Simulation summary

TiWC₂ (R3̄m), (112̄0) facet, slab thickness = 9.1 Å by revPBE -> mean density of states in a window of roughly ±0.2 eV centred on E_F 0.361 states/eV per atom
Sn2ZnO3 (P21/m), sheet, 2 layers by PBE+D3 -> conduction band minimum below the vacuum level 3.0 eV
TiMoN₂ (P3̄m1), (101̄0) facet, slab thickness = 7.4 Å by PBEsol -> surface formation energy 2.3 J/m^2
TiNb2Mo2N5 (P3m1) by WC -> mean density of states in a window of roughly ±0.4 eV centred on E_F 0.393 states/eV per atom
Tl3AsSe4 (I-43m) by PBE -> average volume per atom 32 Å³ per atom
Al4N3P (Pm), Si substituting for N (site 1 of 3), under +1.5% of biaxial strain in the (001) plane (on the ordered crystal's own axes), 1 in 12 by MACE-MPA-0 (machine-learned potential) -> substitutional energy 4.6 eV
CdSnAsP (Cc) by optB88-vdW -> average volume per atom 28 Å³ per atom
GeSi₂N₄ (P2₁/m), V_N[0] (site 3 of 4), periodic cell with 28 atoms by PBE (remark: doubtful) -> total magnetic moment per cell 0.498 μB, max. atomic spin moment m_s 0.072 μB
bcc Mo, (1 1 0) facet, slab thickness = 13.4 Å by r2SCAN -> vacuum work function 4.6 eV; vs measured: work function 4.95 eV ((110) face)
VGeO4 (Cmmm), (100) surface, 6.3 Å film by PBEsol (remark: doubtful) -> mean density of states in a window of roughly ±0.2 eV centred on E_F 0.122 states/eV per atom, spin polarization ratio near the Fermi energy 91.07 %
claudetite (As₂O₃) (P2₁/c) by LDA (remark: doubtful: it includes the strain energy of another functional's geometry) -> ΔH_f -1.5 eV per atom; vs measured: formation enthalpy -156.2 kcal/mol (claudetite, single crystal, 298 K)
MoO3, P substituting for O (site 1 of 3) in a sheet, 8.33% P by HSEsol (remark: doubtful) -> conduction band minimum below the vacuum level 6.6 eV
rock-salt MgS (Fm3̄m), (0 0 1) facet, slab thickness = 10.4 Å by HSE06@PBE -> theoretical bandgap 4.0 eV
SnSiGe4N8 (Pm) by LDA -> average volume per atom 12 Å³ per atom
zinc-blende CdTe (F-43m), (110) surface, 4.6 Å film by PBE (remark: doubtful: it includes the strain energy of another functional's geometry) -> surface formation energy 0.2 J/m^2
BiSb₃Se₆, V_Se[0] (site 4 of 6) in a sheet, periodic cell with 20 atoms by LDA (remark: doubtful) -> total magnetic moment per cell 0.140 μB, max. atomic spin moment m_s 0.045 μB
TlAlPAs (P3m1), (112̄0) facet, slab thickness = 10.3 Å by PBE+D3 -> theoretical lowest direct band-gap energy E_dir 0.779 eV
Fe₂Si (P3̄m1), (101̄0) facet, slab thickness = 13.6 Å by PBE -> mean density of states in a window of roughly ±0.2 eV centred on E_F 0.668 states/eV per atom, spin polarization ratio near the Fermi energy 8.88 %, max. atomic spin moment m_s 2.542 μB
InGa4As5 (Cm), Zn substituting for Ga (site 3 of 4), 1 in 12 by PBE -> a 7.135 Å, lattice parameter b 4.120 Å, lattice constant c 17.01 Å, average of the 4 shortest interatomic distances from the doping site 2.485 Å, lattice volume change on a per-atom basis -0.960 %
BiSbI6, sheet by SCAN -> conduction band minimum below the vacuum level 3.9 eV
α-quartz GeO2 (P3221), (0001) surface, 9.5 Å film by PBEsol -> theoretical lowest direct band-gap energy E_dir 3.609 eV; vs measured: bulk GeO2 (hexagonal, quartz type, P3121): band gap 6.6 eV
Cu2GaBSe4 (I-4), neutral Ga-on-B antisite, 32-atom cell, from the pure elements by LDA -> formation energy E_f -0.9 eV
Mg2Zn5O7 (R3m), In substituting for Mg (site 2 of 2), 1 in 6 by PBEsol -> a 3.248 Å, lattice constant c 55.32 Å, average of the 4 shortest interatomic distances from the doping site 2.096 Å, lattice volume change on a per-atom basis 1.969 %
SiC₇ (P4̄2m), (001) biaxial strain, ε_∥ = -1% by HSE06@PBE -> theoretical largest energy gap near the Fermi level 3.637 eV, theoretical energy of the lowest unoccupied state relative to the highest occupied state 3.637 eV